Task: estimate the SevenNet-l3i5 (machine-learned potential) result for La2CaSnO6 (R-3).
Answer: cell volume per atom 15.0 Å³ per atom

Q: What does PET-OMAD-S+D3(BJ) (machine-learned potential) give for ordered W0.5Mo0.5SSe (P-6m2) (+3% biaxial strain parallel to (0001))?
A: The E(ε) − E(0) is 25.29 meV/atom and the mean in-plane stress (negative in compression) is 7.407 GPa.

In the lab, InN (wurtzite, P63mc) shows a bulk modulus of 139 GPa (from measured elastic constants).
Task: estimate the PBE result for InN (P63/mmc).
Answer: compression modulus 148 GPa

Task: estimate the WC result for Ge5As3 (P4/mmm) (ordering with P4/mmm symmetry, 42% of pairs unlike) (remark: doubtful).
Answer: density of electronic states g(E) within roughly 0.2 eV on either side of the Fermi level 0.540 states/eV per atom

Task: estimate the PBEsol result for BiCuSeO (P4/nmm) (P = 5 GPa) (remark: without LO-TO splitting).
Answer: highest optical phonon frequency at Γ 438 cm⁻¹

Q: What does MACE-MPA-0 (machine-learned potential) give for Cu3Au5 (I4/mmm) (-2.4% uniaxial deformation along [110])?
A: The cell volume per atom is 16.0 Å³ per atom.

Task: estimate the PBE result for Au4PbSiSb4 (Amm2) (remark: doubtful: it includes the strain energy of another functional's geometry).
Answer: ΔHf 0.16 eV per atom

Task: estimate the LDA result for WC-type niobium nitride (P-6m2) (-0.5% uniaxial deformation along [0001]).
Answer: density of electronic states g(E) within roughly 0.2 eV on either side of the Fermi level 0.126 states/eV per atom, E(ε) − E(0) 0.654 meV/atom and axial stress under uniaxial loading (tensile positive) -3.942 GPa

Q: What does PBEsol give for TiMoTe4 (P-6m2) (remark: doubtful: it includes the strain energy of another functional's geometry)?
A: The ΔHf is -0.41 eV per atom.

Q: What does MACE-MPA-0 (machine-learned potential) give for sodium lanthanum titanate (P4/mmm)?
A: The ΔHf is -3.19 eV per atom.

Task: estimate the LAK result for ZnIn2S4 (Aem2) (remark: doubtful: it includes the strain energy of another functional's geometry).
Answer: ΔHf -0.94 eV per atom

As measured, SrO (Fm-3m) has a volume of 17.01 Å³/atom (diffraction).
Task: estimate the LDA result for strontium oxide (P4/nmm).
Answer: cell volume per atom 15.4 Å³ per atom

Task: estimate the PBE result for ScPb2SbO6 (P4/mmm).
Answer: Debye temperature ΘD from the average sound velocity 426.3 K

Task: estimate the PET-OMat-S (machine-learned potential) result for ordered Ti3Al0.5In0.5C (Pmma).
Answer: cell volume per atom 14.9 Å³ per atom

In experiments on unstrained MgO (rocksalt, Fm-3m), the highest zone-centre phonon is 396 cm⁻¹ (single crystal, 300 K, infrared spectroscopic ellipsometry).
Task: estimate the PBE result for magnesium oxide (+1.6% biaxial strain parallel to (111)) (remark: without LO-TO splitting).
Answer: highest optical phonon frequency at Γ 348 cm⁻¹

Q: What does r2SCAN+rVV10 give for SnBeS2 (Cm) (remark: doubtful: it includes the strain energy of another functional's geometry)?
A: The ΔHf is -0.66 eV per atom.

Q: What does PBE give for ordered Sn0.5Si0.125Ge0.375N (P1)?
A: The reciprocal of the direction-averaged inverse hole effective mass is 0.716 mₑ.

Q: What does vdW-DF-cx give for TaMo3S8 (P-6m2) (+3% biaxial strain parallel to (0001))?
A: The cell volume per atom is 18.8 Å³ per atom.

Q: What does PBEsol0 give for PbSnI4 (R-3m)?
A: The calculated bandgap is 3.10 eV.

Q: What does PBEsol give for HfZr2SiO8 (Amm2)?
A: The cell volume per atom is 10.6 Å³ per atom.

Q: What does PBEsol give for In2GeSiO7 (Cm) (+2% biaxial strain parallel to (010)) (remark: doubtful)?
A: The reciprocal of the direction-averaged inverse hole effective mass is 2.400 mₑ.

Q: What does EAM (force field) give for CoPd2Au2Cu (Pm)?
A: The wavenumber of the lowest-lying optical phonon at the Brillouin zone centre (negative if imaginary) is 62.66 cm⁻¹.

Task: estimate the HSE06+D3(BJ) result for Na2SrCdSb2 (Pmc21).
Answer: calculated lowest direct bandgap 0.891 eV

Task: estimate the GFN1-xTB (tight binding) result for ordered InP0.8As0.2 (Imm2).
Answer: modulus of rigidity (Hill average) 23.35 GPa and Hill Young's modulus EH 62.50 GPa